Formula & Space group & System & Theory & Remark & Result & measured \\
\hline
trigonal Mg$_{2}$Ag$_{3}$Hg & P$\bar{3}$m1 & - & MACE-MPA-0 (machine-learned potential) & - & volume 18.8 Å³/atom & - \\
monoclinic NaLiTi$_{2}$S$_{4}$ & P2/m & superlattice, 1/1 stacking & BLYP & doubtful: it includes the strain energy of another functional's geometry & enthalpy of formation -1.49 eV/atom & - \\
Zn2SnGeAs4 & I-4 & 1 + 1 superlattice & r2SCAN meta-GGA & doubtful: a label or description may not fit the structure that was computed & electron effective mass 0.03 m_e & - \\
hexagonal V$_{2}$CoNiSi$_{2}$ & P$\bar{6}$m2 & superlattice, 1/1 stacking & PET-OMat-S (machine-learned potential) & - & bulk modulus B$_{0}$ 201 GPa & - \\
A15 V$_{3}$Sn & - & - & r2SCAN meta-GGA & - & volume 15.0 Å³/atom & volume = 15.39 Å³/atom (diffraction) \\
C15 yttrium dialuminide & - & - & GGA-PBEsol & - & density of states within about 0.4 eV of the Fermi energy 0.540 states/eV per atom & - \\
tetragonal LaAg$_{2}$AlPb & P4/mmm & superlattice, 2/2 stacking & MS-PBEl & doubtful: it includes the strain energy of another functional's geometry & enthalpy of formation -0.37 eV/atom & - \\
tetragonal MoWFe$_{2}$Pt$_{4}$ & P4/mmm & superlattice, 2/2 stacking & GGA-PBEsol & - & density of states within about 0.4 eV of the Fermi energy 0.742 states/eV per atom; spin polarization ratio near the Fermi energy -27.72 %; largest single-site spin moment (m$_{max}$) 2.904 μ_B; orbital magnetic moment of the most magnetic element 0.072 μ_B & - \\
rhombohedral In$_{4}$SeS & R3m & superlattice, 1/1 stacking & r2SCAN meta-GGA & - & ρ$_{calc}$ 5.979 g/cm³; mean distance to the closest neighbouring atom 2.874 Å; lattice parameter a 4.022 Å; cell length c 33.92 Å; average bond length from S to its 6 closest atoms 2.863 Å; average bond length from Se to its 6 closest atoms 2.934 Å & - \\
BaAg2ZnSi & Imm2 & - & r2SCAN meta-GGA & - & volume 22.6 Å³/atom & - \\
CaMgSbI & - & sheet, 2L, parallel, top-layer I over bottom-layer Ca & r2SCAN+D3(BJ) & - & electron affinity χ 3.57 eV & - \\
Ni2TeSe3S3 & P31m & 1 + 1 superlattice & HSE06 hybrid DFT & - & density of states within about 0.4 eV of the Fermi energy 0.391 states/eV per atom & - \\
trigonal Na$_{2}$SrSeS & P$\bar{3}$m1 & superlattice, 4/4 stacking & SOGGA & - & hole eff. mass (directional harmonic avg.) 0.765 m_e & - \\
orthorhombic Zr$_{4}$In$_{2}$AlGa & Cmmm & superlattice, 1/1 stacking & GGA-PBEsol & - & enthalpy of formation -0.42 eV/atom & - \\
CdCN2 & R-3m & - & BEEF-vdW & - & median optical transition energy 6.605 eV & - \\
β-cristobalite-type germania & I$\bar{4}$2d & - & LAK & - & electron effective mass 0.45 m_e & - \\
TaWS4 & R3m & 1 + 1 superlattice & rVV10 & - & volume 19.2 Å³/atom & - \\
phi-AgIn2 & I4/mcm & - & r2SCAN-L & - & density of states within about 0.4 eV of the Fermi energy 0.401 states/eV per atom & - \\
trigonal AgCu$_{3}$Au$_{3}$In & P3m1 & superlattice, 2/2 stacking & GGA-PBEsol & doubtful: the k-mesh, or the interpolation on it, may be too coarse & density of states within about 0.4 eV of the Fermi energy 0.290 states/eV per atom & - \\
LiLa2AuO2TeS & Pm & 2 + 2 superlattice & HSE06 hybrid DFT & - & electron effective mass 0.40 m_e & - \\
W3Pb & Pm-3n & - & GGA-PBEsol & - & enthalpy of formation 0.75 eV/atom & - \\
trigonal BaZnBiH & P3m1 & - & HSE06 hybrid DFT & - & enthalpy of formation -0.68 eV/atom & - \\
TaZrInAl & P4mm & - & SCAN & - & density of states within about 0.4 eV of the Fermi energy 0.462 states/eV per atom & - \\
InGaP2 & P3m1 & 2 + 2 superlattice & GFN1-xTB (tight binding) & - & θ$_{D}$ from the mean sound velocity 316.7 K & - \\